When NaCl-type ScP is calculated with DFT (r2SCAN), the formation enthalpy is -1.69 eV per atom. As measured, it has a formation enthalpy of -343 kJ/mol (298 K, Knudsen effusion at 1767-2209 K).
We ran DFT (r2SCAN) on manganese germanide (Mn8Ge) in Fmmm and found that its formation enthalpy is -0.04 eV per atom.
We ran DFT (r2SCAN) on zirconium vanadium germanide (Zr3V2Ge3) in P6_3/mcm and found that its formation enthalpy is -0.75 eV per atom.
When PdSe2I in Pmma is calculated with optB86b-vdW, the formation enthalpy is -0.20 eV per atom.
When half-Heusler LiAlSi is calculated with DFT (r2SCAN), the formation enthalpy is -0.25 eV per atom.
When CaCr2Se4 in P2/m is calculated with DFT (r2SCAN), the formation enthalpy is -1.23 eV per atom.
When ZnInAsTe in R3m is calculated with r2SCAN+rVV10, the formation enthalpy is -0.44 eV per atom.
We ran DFT (r2SCAN) on the Er-Ir-In compound ErIrIn in P-62m and found that its formation enthalpy is -0.83 eV per atom.
When cobalt indium germanide (CoInGe) in Pnma is calculated with DFT (r2SCAN), the formation enthalpy is 0.05 eV per atom.
We ran DFT (r2SCAN) on hafnium nickel silicide (HfNiSi) in Pnma and found that its formation enthalpy is -0.91 eV per atom.
We ran hybrid DFT (HSE06) on beta-Fe2O3 and found that its formation enthalpy is -1.72 eV per atom. As measured, Fe2O3 (α, R-3c) has a formation enthalpy of -824.2 kJ/mol (298 K).
We ran r2SCAN+U on HfVI6 in P-31m and found that its formation enthalpy is -0.95 eV per atom.